DFT results

Compound, Symmetry, Case, Theory, Remark, Computed minimum vertical band gap [eV], experiment
Zn2SiO4, Pbam, "(010) surface, 4.7 Å film", PBEsol, -, 1.718, "bulk Zn2SiO4 (willemite, R-3): band gap = 5.4 eV"
thortveitite-type Sc2Si2O7, -, -, HSE06, -, 6.628, -
Cu2InAlO4(010) surface, C2/m, 4.6 Å thin film, PBEsol, -, 0.472, -
NaCl-type SrSe(110) surface, -, 13.2 Å thin film, PBE0@PBE, -, 3.466, "bulk SrSe (NaCl type, Fm-3m): smallest direct gap = 4.47 eV (single crystal, 2 K, direct gap at X point)"
Mg2SSe(110) surface, P4/mmm, 13.3 Å thin film, HSE06@PBE, -, 3.244, -
alpha-GeSe, -, "two-dimensional crystal, 1-layer", HSE06, -, 1.599, "GeSe (Pnma): smallest direct gap = 1.52 eV (nanostructure, 4 layers, diffuse reflectance)"
WSSe, R3m, "two-dimensional crystal, 3-layer slab", HSE06@PBE, -, 1.226, "WSSe (alloy, P63/mmc): optical gap = 1.77 eV (1 layer, micro-photoluminescence peak)"
wurtzite CdTe, P63mc, "(11-20) surface, 11.7 Å film", PBE+D3, -, 1.539, "CdTe (P63mc): band gap = 1.47 eV (film, UV-Vis absorption)"
TaNbO5, Cm, -, AM05, -, 2.758, -
HgCd2S2Se, P3m1, -, HSE06+D3(BJ), -, 1.173, -
CdHgZn2S4, P3m1, -, HSE06@PBE, -, 1.562, -
rhombohedral SbI3, R-3, -, r2SCAN+rVV10, -, 2.218, band gap = 2.3 eV
chalcostibite CuSbS2(100) surface, -, 15.0 Å thin film, PBEsol, -, 0.580, "bulk CuSbS2 (Pnma): smallest direct gap = 1.45 eV (powder, diffuse reflectance)"
3R-MoSe2, -, "two-dimensional crystal, 1-layer", HSE06, "doubtful: the step to a band edge, which was taken from another method's bands, may not hold here", 2.133, "bulk MoSe2 (P63/mmc): smallest direct gap = 1.55 eV (single crystal, 300 K, A exciton transition energy, exciton binding not added, piezoreflectance)"
InGa4As5, R3m, "(11-20) surface, 8.1 Å film", HSEsol, -, 1.827, "Ga0.8In0.2As (alloy, F-43m): band gap = 1.13 eV (film, 300 K, direct, epitaxial single crystal on (100) GaAs, n = 1e17 to 1e18 cm-3, electroreflectance)"
zinc-blende BP, F-43m, "(110) surface, 6.4 Å film", r2SCAN, -, 1.815, "BP (F-43m): smallest direct gap = 4.25 eV (film, photo- and electroreflectance)"
wurtzite ZnS, P63mc, -, HSE06, -, 3.550, "band gap = 3.91 eV (2H, 2 K, gap at Gamma)"
Sc4AlInN6(010) surface, Cmmm, 20.2 Å thin film, HSE06, -, 1.507, -
galena (PbS), -, "(001) surface, 11.8 Å thin film", PBE, -, 1.247, "bulk PbS (rocksalt, Fm-3m): smallest direct gap = 0.41 eV (300 K)"
HfZr2Se6, P-31m, "sheet, 2 layers", PBE0@PBE, -, 2.672, -
BeCl2, P-3m1, -, HSE06@PBE, -, 7.677, -
CdZnPF(11-20) surface, P-6m2, 8.1 Å thin film, revPBE, -, 1.411, -
LaAgO2(11-20) surface, R-3m, 3.8 Å thin film, HSE06@PBE, -, 4.187, -
ScAl3N4, P3m1, "(11-20) surface, 4.8 Å film", PBEsol, -, 1.953, -